Task: estimate the hybrid DFT (HSE06) result for K2O [I4/mmm, #139].
Answer: cell volume per atom 45.7 Å3/atom
In experiments on K2O (Fm-3m), the volume is 22.22 Å³/atom (diffraction).

Task: estimate the r²SCAN+U result for RbCoO2 [I-42d, #122].
Answer: formation energy -1.37 eV per atom

Q: What does r²SCAN+rVV10 with independent particles and HSE06's gap, where absorption reaches 1 per μm give for Ba4CaS5 [R-3m, #166] (gap: HSE06, wavelength: 589, thickness: 500) (remark: by direct transitions alone, 0.29 eV above the indirect gap)?
A: The absorption onset (α = 1 μm⁻¹) is 3.31 eV.

Q: What does PBEsol, harmonic give for RbPaSe3 [R-3m, #166] (element: Rb)?
A: The lowest Γ-point optical phonon frequency (PBEsol, negative if imaginary) is 4 1/cm, the ω_max(Γ) (PBEsol, no NAC) is 265 1/cm, the lowest cell-doubling zone-boundary phonon frequency from PBEsol (imaginary frequencies given as negative) is -13 1/cm, the PBEsol frequency of the most unstable phonon mode (negative, or 0 if no mode is unstable) is -13 1/cm and the maximum lattice vibrational frequency at the PBEsol level is 278 1/cm.

Task: estimate the DFT (PBE) result for LiLa2FeO6 [I4/m, #87].
Answer: largest local moment 2.18 μB, net magnetization 0.00 T and energy advantage of parallel spin alignment over the best alternative arrangement -18 meV per magnetic atom

Task: estimate the r²SCAN+U result for CeUO4 [R-3m, #166].
Answer: cell volume per atom 13.7 Å3/atom

Q: What does DFT (r2SCAN) give for LiMgMn3N3 [P21/m, #11]?
A: The magnetic moment per atom is 0.00 μB/atom.

Q: What does r²SCANh give for BaCu2Se2 [I4/mmm]?
A: The computed energy gap is 1.23 eV.
In experiments on BaCu2Se2 (Pnma), the band gap is 1.63 eV (diffuse reflectance).

Q: What does r²SCAN+U give for FeGa2F9 [P-3m1] (remark: the magnetic order is undecided)?
A: The largest local moment is 4.12 μB, the net magnetization is 0.00 T and the energy advantage of parallel spin alignment over the best alternative arrangement is -6 meV per magnetic atom.

Task: estimate the r²SCAN+rVV10 result for Cs2NaCeBr6 [Fm-3m, #225].
Answer: cell volume per atom 37.2 Å3/atom

Q: What does DFT (r2SCAN) give for Li3SbS4 [P-43n, #218]?
A: The cell volume per atom is 21.5 Å3/atom.

Task: estimate the r²SCAN+rVV10 result for TlLaHf2S6 [Pmn21].
Answer: computed energy gap 0.94 eV

Q: What does r²SCAN+D4 give for SbCH2Cl3 [P21/m, #11]?
A: The cell volume per atom is 20.4 Å3/atom.

Task: estimate the r²SCAN+U result for NaCaVF5 [C2/m, #12].
Answer: formation energy with respect to competing phases 37 meV/atom

Q: What does r²SCAN+U give for KFeMo2O8 [P-3m1, #164] (remark: the magnetic order is undecided)?
A: The largest local moment is 4.05 μB and the net magnetization is 0.29 T.

Task: estimate the DFT (r2SCAN) result for Cs2GdInO4 [P21].
Answer: formation energy -2.21 eV per atom